{"compound": "Fe1 Mn1 Se2", "space_group": "P-4m2", "system": "ε = +3% along [001], all other strain components zero", "method": "r²SCAN+D3(BJ)", "magnetic moment [μB/atom]": 1.03}
{"compound": "Gd1 Sb1 Zr1", "space_group": "I4/mmm", "system": "at 4 GPa", "method": "DFT (PBEsol)", "magnetic moment [μB/atom]": 2.49}
{"compound": "Ge2 Mn1 Ni1 Sr1", "space_group": "I-4m2", "system": "keeping the SrPdMnGe2 lattice", "method": "DFT (PBEsol)", "magnetic moment [μB/atom]": 0.59}
{"compound": "Cr1 Pb1 Rh2", "space_group": "I4/mmm", "system": "under biaxial strain of +2% in the (001) plane", "method": "optB88-vdW", "magnetic moment [μB/atom]": 0.00}
{"compound": "rutile VO2", "space_group": "P4_2/mnm", "system": "ε = +2.4% along [110], all other strain components zero", "method": "OFR2", "magnetic moment [μB/atom]": 0.33}
{"compound": "Co1 Ni6 W1", "space_group": "P4/mmm", "method": "HSEsol", "magnetic moment [μB/atom]": 0.39}
{"compound": "B1 Fe3", "space_group": "I-42m", "system": "under biaxial strain of +3% in the (001) plane, other dimensions fixed", "method": "HISS", "magnetic moment [μB/atom]": 2.04}
{"compound": "L12 FePd3", "method": "TM", "magnetic moment [μB/atom]": 1.09, "experiment": "saturation moment per atom 1.09 μB (experimental moment per formula unit)"}
{"compound": "Ni6 Sn1 Zn1", "space_group": "P-6m2", "method": "v2-sregTM", "magnetic moment [μB/atom]": 0.18}
{"compound": "Co2 Hf1 Ni1 O6", "space_group": "R3", "method": "r2SCAN meta-GGA", "magnetic moment [μB/atom]": 0.20}
{"compound": "Ba1 Mn4 P4 Y1", "space_group": "P4/mmm", "system": "at 4.5 GPa", "method": "DFT-LDA", "magnetic moment [μB/atom]": 0.13}
{"compound": "Bi1 Cu1 Fe1", "space_group": "P4/nmm", "method": "DFT-LDA", "magnetic moment [μB/atom]": 0.76}
{"compound": "Mn5 Ni2 Pd1 Pt2", "space_group": "P4/mmm", "method": "r2SCAN meta-GGA", "magnetic moment [μB/atom]": 2.26}
{"compound": "NpCuS2", "space_group": "P21/c", "method": "PBE0-1/3", "magnetic moment [μB/atom]": 1.00}
{"compound": "Au4 In1 Mn3", "space_group": "I4/mmm", "method": "r2SCAN meta-GGA", "remark": "not the ground state", "magnetic moment [μB/atom]": 1.60}
{"compound": "Co2Pt3Ni2", "space_group": "I4mm", "system": "+2.4% uniaxial strain along [110]", "method": "SOGGA", "magnetic moment [μB/atom]": 0.85}